Computed values

monoclinic Zn3MgO4 (Cm) | rev-vdW-DF2 | average Mg-site bond length (2 nearest neighbors): 2.008 Å
In2SeS, ultrathin sheet, uniaxially strained by +4.8% along a shortest lattice vector | HSE06@PBE | calculated smallest direct gap: 2.007 eV
cubic Sr3AsCl3 (Pm-3m) | PBE+D3 | m_e*: 0.41 m0
monoclinic Fe2CoNi (Cm), external pressure of 10 GPa | DFT (PBE) | maximum distance from Ni to its first-shell neighbors: 2.543 Å | relative change in volume ΔV/V_0: -4.669 %
monoclinic Cu2TlSe2O10 (C2/m) | DFT-LDA | magnetic moment per atom: 0.00 μB per atom
monoclinic PtPdSi2 (P21/m) | PET-OMat-S (machine-learned potential) | lowest zone-center optical phonon frequency (negative if imaginary): 44.73 1/cm
orthorhombic MnFeCo2Ni4 (Pmm2), [010]–[001] shear strain: +1.5% | PET-OMat-S (machine-learned potential) | E(ε) − E(0): 1.019 meV/atom | τ_shear: 1.961 GPa
orthorhombic Mg2SSe (Ima2) | DFT (PBE) | mass density: 2.661 g cm⁻³ | average nearest-neighbor distance: 2.501 Å | lattice parameter a: 8.256 Å | cell parameter along the b axis: 8.262 Å | unit-cell parameter c: 11.68 Å
cubic ZrO2, external pressure of 12 GPa | PBE0 | calculated smallest direct gap: 6.391 eV; vs lab value: ZrO2 (monoclinic, P21/c) at ambient pressure: smallest direct gap 5.3 eV (electron energy loss spectroscopy)
ZrSeTe, sheet | PW91 (remark: doubtful) | ionization potential: 5.71 eV
trigonal InGaNSb (P3m1), biaxial ε_∥ = +2%, (0001) plane | DFT (PBEsol) | V/N: 22.0 Å^3/atom
rhombohedral Ga4AlAs2Sb3 (R3m) | PET-MAD-S 1.6 (machine-learned potential) | V/N: 26.6 Å^3/atom